Calculated properties

At the r²SCAN level, HfRu3B in Pm-3m shows a volume of 13.7 Å³/atom.
Measurements on SrV10O15 (Cmce) find a volume of 10.29 Å³/atom (diffraction). At the r²SCAN+U level, SrV10O15 in #64 shows a volume of 10.7 Å³/atom.
At the HSE level, Ba3WN4 in #61 shows a volume of 21.7 Å³/atom.
At the r²SCAN level, Sc3ZnTl2 in #123 shows a volume of 21.4 Å³/atom.
At the HSE level, SrLa4ON4 in I4 shows a volume of 18.4 Å³/atom.
According to GGA-PBEsol, Mg2VRh5B2 in #127 has a volume of 12.5 Å³/atom.
At the r²SCAN+rVV10 level, BiInO2 in #194 shows a volume of 16.6 Å³/atom.
At the r²SCAN level, Sr4Pd5As3 in P-6m2 shows a volume of 23.7 Å³/atom.
At the r²SCAN+U level, Cs2V5O13 in I4mm shows a volume of 17.9 Å³/atom.
At the r²SCAN level, YGa3 in #194 shows a volume of 19.2 Å³/atom.
According to r²SCAN, Nd5V2O12 in #12 has a volume of 14.1 Å³/atom.
At the r²SCAN+rVV10 level, Y4AuTe3 in #166 shows a volume of 28.2 Å³/atom.
According to r²SCAN+rVV10, Cd2Sn2SbAs3 in #5 has a volume of 29.5 Å³/atom.
According to r²SCAN, Sr4Pd5ZnP6 in #12 has a volume of 19.3 Å³/atom.
At the r²SCAN level, L12 NiPt3 shows a volume of 14.3 Å³/atom.
At the r²SCAN level, Li2EuGeSe4 in #121 shows a volume of 23.7 Å³/atom.
According to r²SCAN+U, SrCu(SO3)2 in C2/c has a volume of 14.1 Å³/atom.
According to HSE, AgZn2BO4 in #121 has a volume of 10.5 Å³/atom.
In experiments on Sb2O3 (Fd-3m), the volume is 17.34 Å³/atom (diffraction). According to HSE06+D3, senarmontite (Sb2O3) has a volume of 16.5 Å³/atom.
According to r²SCAN, Rb2TiTeO6 in Fm-3m has a volume of 12.5 Å³/atom.
In experiments on ScTe (P63/mmc), the volume is 24.71 Å³/atom (293 K, diffraction). At the r²SCAN+rVV10 level, ScTe in Fm-3m shows a volume of 25.2 Å³/atom.
According to HSE06+D3, příbramite (CuSbSe2) in Pnma has a volume of 22.4 Å³/atom.
When LaAs2 (Cc) is measured, the volume is 24.90 Å³/atom (295 K, diffraction). At the r²SCAN+rVV10 level, LaAs2 in #14 shows a volume of 25.1 Å³/atom.
According to r²SCAN, Hf2Pd9Hg in #123 has a volume of 15.9 Å³/atom.
According to r²SCAN, Sc3Hf3N5 in #12 has a volume of 12.6 Å³/atom.
According to r²SCAN+rVV10, Mg2HgZnSe4 in #121 has a volume of 25.7 Å³/atom.
At the r²SCAN+rVV10 level, La5In2 in #72 shows a volume of 33.0 Å³/atom.
When SF6 (C2/m) is measured, the volume is 12.64 Å³/atom (diffraction). At the rev-vdW-DF2 level, bcc SF6 in #229 shows a volume of 14.4 Å³/atom.
According to r²SCAN+rVV10, Ac3Zn2Si4 in #12 has a volume of 23.7 Å³/atom.
At the r²SCAN level, Sr2NiSi in #160 shows a volume of 30.6 Å³/atom.
According to PBE0, X2-Dy2SiO5 has a volume of 13.4 Å³/atom.
According to r²SCAN, Al2(CN2)3 in #167 has a volume of 10.6 Å³/atom.